DFT results

## Ca5AsP7 [No. 8]
DSH results
calculated band gap: 1.94 eV

## Fe3Ge [No. 223]
HSE results
calculated band gap: 0.00 eV

## GaPOS3 [No. 1]
B3PW91 results
calculated band gap: 4.51 eV

## Li2InGaS4 [No. 82]
DD-r2SCANH results
calculated band gap: 4.46 eV

## Co2RhAl3 [No. 65]
HISS+SOC results
calculated band gap: 0.00 eV

## InGa5P5Sb [No. 156]
HSE results
calculated band gap: 0.45 eV

## PbCdSn2Se4 [No. 47], +1.12% [100]/[010] shear strain
DFT-LDA results
calculated band gap: 0.00 eV

## HgS (mercuric sulfide) [No. 225], in the PbS lattice
HISS results
calculated band gap: 0.00 eV
experiment: unstrained HgS (P3221): band gap = 2.27 eV (roughly, an optical gap, at an unstated temperature)

## CaGeAs2O8 [No. 12]
N12-SX results
calculated band gap: 4.95 eV

## Fr5CuO2S [No. 123]
HSE results
calculated band gap: 1.60 eV

## corundum-type indium(III) oxide
mTASK results
calculated band gap: 2.78 eV
experiment: optical gap = 3.7 eV (corundum (α))

## Sn6SiC [No. 156]
HISS+SOC results
calculated band gap: 0.00 eV

## MgCd2Zn2S5 [No. 44], +1% biaxial (001) strain at constant perpendicular cell length
GGA-PBEsol results
calculated band gap: 1.58 eV

## Zn5S4Te [No. 160]
r2SCAN+D4 results
calculated band gap: 0.69 eV

## WNi6Sn [No. 123]
HISS results
calculated band gap: 0.00 eV

## W3MoS5Se3 [No. 156], uniaxial strain ∥ [11-20]: +0.8%
rVV10 results
calculated band gap: 0.55 eV

## gamma-indium monoselenide, uniaxial strain ∥ [1-100]: -1.5%
B3LYP results
calculated band gap: 1.46 eV
experiment: unstrained InSe (rhombohedral, R3m): band gap = 1.32 eV (indirect)

## MgZn4O5 [No. 139], +1.5% biaxial (100) strain at constant perpendicular cell length
GW (G0W0 from r2SCAN) results
calculated band gap: 2.94 eV
experiment: Zn0.8Mg0.2O (alloy, wurtzite, P63mc): optical gap = 3.75 eV (film, 300 K, nominal composition, Mg fraction 0.1725 by EDX, Tauc plot of absorption)

## Cs3Li2I5 [Imm2]
B3PW91 results
calculated band gap: 5.06 eV

## Mg2CdHg4S7 [No. 160], +1.5% biaxial (0001) strain at constant perpendicular cell length
HSE results
calculated band gap: 1.05 eV

## B3 aluminium phosphide, -2.4% equibiaxial strain in (111)
r2SCANh results
calculated band gap: 2.19 eV
experiment: unstrained AlP (F-43m): band gap = 2.45 eV (300 K)

## Y2Ag2Se3S [Cm], at 4 GPa
HISS results
calculated band gap: 2.76 eV

## Ruddlesden-Popper strontium orthotitanate [No. 139], +1.5% equibiaxial strain in (110)
GGA-PBEsol results
calculated band gap: 1.97 eV
experiment: unstrained Sr2TiO4 (I4/mmm): band gap = 3.5 eV (powder, UV-Vis against BaSO4)

## Au3Pd [No. 194]
AM05 results
calculated band gap: 0.00 eV